Computed values

GGA-PBEsol predicts that PbSnSe₂ (P4/mmm) has a V/N of 27 Å3/atom.
In experiments on LiH (Fm-3m), the volume is 8.45 Å³/atom (diffraction). PET-OMAD-S (machine-learned potential) gives LiH (Fm-3m) a V/N of 8 Å3/atom.
When InTe (Fm-3m) is measured, the volume is 29.22 Å³/atom (diffraction). DFT-LDA gives InTe (I4/mcm) a V/N of 30 Å3/atom.
Experimentally, NiSi2 (Fm-3m) has a volume of 13.17 Å³/atom (diffraction). vdW-DF-cx predicts that NiSi2 (Fm-3m) has a V/N of 13 Å3/atom.
PET-MAD-S 1.6 (machine-learned potential) predicts that Zr₃CN₂ (Fmmm) has a V/N of 12 Å3/atom.
In experiments on Si2N2O (Cmc21), the volume is 11.82 Å³/atom (diffraction). PET-OMat-S (machine-learned potential) predicts that sinoite (Si₂N₂O) has a V/N of 12 Å3/atom.
PET-OMAD-S (machine-learned potential) gives WSn2 (P6222) a V/N of 19 Å3/atom.
GGA-PBEsol predicts that AlInGa₂S₆ (R3) has a V/N of 19 Å3/atom.
PBE+D3(BJ) gives BiSb₃SeTe₅ (Cm) a V/N of 31 Å3/atom.
As measured, SiO2 (P3121) has a volume of 12.56 Å³/atom (diffraction). SevenNet-0+D3(BJ) (machine-learned potential) gives seifertite (SiO₂) (Pbcn) a V/N of 8 Å3/atom.
Experimentally, NaNO2 (Imm2) has a volume of 13.83 Å³/atom (diffraction). MACE-MPA-0 (machine-learned potential) predicts that ferroelectric NaNO₂ has a V/N of 14 Å3/atom.
PET-OMAD-S (machine-learned potential) gives ordered Sn₀.₂₅Ge₀.₆₂₅Si₀.₁₂₅ (Pm) a V/N of 25 Å3/atom.
Measurements on CsSnCl3 (Pm-3m) find a volume of 33.35 Å³/atom (diffraction). MACE-MPA-0 (machine-learned potential) gives cubic CsSnCl₃ a V/N of 36 Å3/atom.
r²SCAN predicts that HfNbC2 (P-6m2) has a V/N of 12 Å3/atom.
MACE-MPA-0 (machine-learned potential) gives Pd₃PtAl₃Ge (R3) a V/N of 15 Å3/atom.
PET-OMat-S (machine-learned potential) gives AlBNP (Cm) a V/N of 12 Å3/atom.
MACE-MPA-0 (machine-learned potential) predicts that ordered PbS₀.₈Se₀.₂ (C2/m) has a V/N of 28 Å3/atom.
GGA-PBEsol predicts that CoNiPd₂ (P2/m) has a V/N of 13 Å3/atom.
vdW-DF-cx gives CaY2Te2Se2 (P2/m) a V/N of 31 Å3/atom.
PET-OMat-S (machine-learned potential) predicts that BaPbSn₂O₆ (I4̄2m) has a V/N of 14 Å3/atom.
GGA-PBEsol predicts that In2GaP3 (Imm2) has a V/N of 24 Å3/atom.
PET-MAD-S 1.6+D3(BJ) (machine-learned potential) gives BiSbTe₃ (P2/m) a V/N of 34 Å3/atom.
GGA-PBE predicts that NbWMo₂ (Cmm2) has a V/N of 16 Å3/atom.
PET-OMat-S (machine-learned potential) gives ordered ZnS₀.₈Te₀.₂ (I4̄m2) a V/N of 22 Å3/atom.